When AgAuZnGeSe4 (I-4, #82) is calculated with DFT (LDA), the volume is 23.4 Å³ per atom. We ran r2SCAN+D3(BJ) on HfCl2IBr (Pc, #7) and found that its volume is 33.1 Å³ per atom. When PtAu2 (P-3m1, #164) is calculated with PBEsol+SOC, the volume is 16.2 Å³ per atom. We ran DFT (LDA) on NiPTe (P3m1) and found that its volume is 17.4 Å³ per atom. When Cd6TeS5 (Cm, #8) is calculated with PBEsol+D3, the volume is 24.1 Å³ per atom. When Na2ScSbTe4 (P2/m, #10) is calculated with PET-OMat-S (machine-learned potential), the volume is 31.0 Å³ per atom. When Ta2Pb (I4/mmm, #139) (ε_biax = -3.6% in the (110) plane) is calculated with DFT (LDA), the volume is 18.2 Å³ per atom. We ran vdW-DF2 on gold difluoride (AuF2) (Cmce, #64) (uniaxially strained by +1% along [001]) and found that its volume is 16.0 Å³ per atom. When PdSi2 (Pnnm) is calculated with DFT-r2SCAN, the volume is 15.8 Å³ per atom. We ran DFT-PBEsol on ZrVB4 (P6/mmm, #191) (2:2 superlattice) and found that its volume is 8.8 Å³ per atom. When HfSiC2 (Pmc21, #26) (ε_biax = -3.6% in the (001) plane) is calculated with DFT-r2SCAN, the volume is 12.4 Å³ per atom. In experiments on unstrained Ba2GeSe4 (P21/m), the volume is 30.72 Å³/atom (diffraction). When Ba2GeSe4 (Ama2, #40) (ε_biax = -2.4% in the (001) plane) is calculated with DFT-r2SCAN, the volume is 31.9 Å³ per atom. When Li4BaN2 (I41/amd) is calculated with PBEsol+D3, the volume is 14.5 Å³ per atom. When La2PtAu (R3m) is calculated with WC, the volume is 27.7 Å³ per atom. When KNa5H4F2 (Cmmm, #65) is calculated with DFT-PBEsol, the volume is 14.7 Å³ per atom. We ran DFT-r2SCAN on KNa2BiBr6 (R3, #146) and found that its volume is 33.9 Å³ per atom. We ran r2SCAN+SOC on MoPt (Pmma, #51) and found that its volume is 15.1 Å³ per atom. When InGeTe (R-3m) is calculated with rVV10, the volume is 32.7 Å³ per atom. We ran DFT-HSE06 on ZrTiCu4In2 (P4/mmm, #123) and found that its volume is 15.8 Å³ per atom. When Cs5AuO2Te (P4/mmm, #123) is calculated with GAM, the volume is 42.4 Å³ per atom. We ran DFT-PBEsol on RbSc2Cl7 (Cmmm, #65) (ε_biax = +1.5% in the (001) plane) and found that its volume is 26.3 Å³ per atom. We ran HISS+SOC on NbMo2 (Cmcm, #63) (P = 4 GPa) and found that its volume is 15.8 Å³ per atom. We ran DFT-r2SCAN on CsK2Cu3As2 (R-3m, #166) (P = 8 GPa) and found that its volume is 21.5 Å³ per atom. When SrIr3B2 (P6/mmm, #191) is calculated with DFT-HSE06, the volume is 13.5 Å³ per atom.